[r2SCAN] HgZnSSe [R3m], -0.5% biaxial strain in the (0001) plane: volume = 24.1 Å³ per atom
[PBEsol] TiNb3 [P4/mmm]: volume = 17.1 Å³ per atom
[LDA] TaSi [No. 63]: volume = 14.7 Å³ per atom
[HSE06] TaVSi2Sb2 [No. 99]: volume = 17.0 Å³ per atom
[MEAM (force field)] B1 AlN, +1.2% biaxial strain in the (001) plane: volume = 8.7 Å³ per atom [expt.: unstrained AlN (P63mc): volume 10.43 Å³/atom (diffraction)]
[r2SCAN] zinc-blende CdSe [No. 216], +3% biaxial strain in the (111) plane: volume = 29.9 Å³ per atom [expt.: unstrained CdSe (P63mc): volume 28.05 Å³/atom (diffraction)]
[HSE06] Ba2CaO3 [Immm]: volume = 18.6 Å³ per atom
[PBEsol] KNaI2Cl4 [No. 2]: volume = 33.5 Å³ per atom
[LDA] FeTi [No. 166]: volume = 12.0 Å³ per atom [expt.: FeTi (Pm-3m): volume 13.18 Å³/atom (diffraction)]
[r2SCAN] In3Ga2AlSb6 [No. 115]: volume = 32.0 Å³ per atom
[PBEsol] ZrTi3B4 [Pmm2]: volume = 11.1 Å³ per atom
[WC] ScAl2N3 [I-4m2], +1% uniaxial strain along [001]: volume = 11.8 Å³ per atom
[HSE12s] W2SiP [No. 99]: volume = 13.7 Å³ per atom
[LDA] HfTiSe4 [No. 10], at 4 GPa: volume = 20.1 Å³ per atom
[PBEsol] GeS2 [No. 33]: volume = 23.1 Å³ per atom [expt.: GeS2 (I-42d): volume 22.88 Å³/atom (diffraction)]
[HSE06] Ti4NiAg [P4/mmm]: volume = 15.8 Å³ per atom
[HSE06] ZnHgTeSe [No. 8]: volume = 28.9 Å³ per atom
[N12] Nb4V3WAl4 [No. 10]: volume = 15.5 Å³ per atom
[BEEF-vdW] Hg4SSeTe2 [I-42m], +1.2% uniaxial strain along [110]: volume = 34.1 Å³ per atom
[LAK] Hf4PtPd [No. 123]: volume = 20.0 Å³ per atom
[rVV10] SrAl2Te4 [I422], -2.25% biaxial strain in the (001) plane: volume = 32.8 Å³ per atom
[optB88-vdW] TaNbSi [No. 69]: volume = 16.4 Å³ per atom
[r²SCAN-L] BaPdGe3 [No. 107], at 1 GPa: volume = 21.9 Å³ per atom
[LDA] Pb4SnTe5 [No. 166]: volume = 31.8 Å³ per atom
[PBEsol] MgCu2SiS4 [No. 121], +0.75% biaxial strain in the (001) plane: volume = 18.3 Å³ per atom [expt.: unstrained MgCu2SiS4 (Pmn21): volume 18.83 Å³/atom (293 K, diffraction)]
[HSE06] Mg2SiGePSb3 [No. 1]: volume = 28.0 Å³ per atom
[MACE-MPA-0 (machine-learned potential)] K2AgSb [Cmcm]: volume = 34.8 Å³ per atom [expt.: K2AgSb (C2221): volume 33.97 Å³/atom (diffraction)]
[PET-OMat-S (machine-learned potential)] FeCoSi4 [No. 97]: volume = 12.3 Å³ per atom
[PBEsol] rhombohedral CdSnO3: volume = 13.0 Å³ per atom
[AM05] Mg6La4AgAu [No. 42]: volume = 25.9 Å³ per atom
[HISS] SrNb2Au2 [I4/mmm]: volume = 22.1 Å³ per atom
[r²SCAN+SOC] Pd7Hg [No. 225]: volume = 15.5 Å³ per atom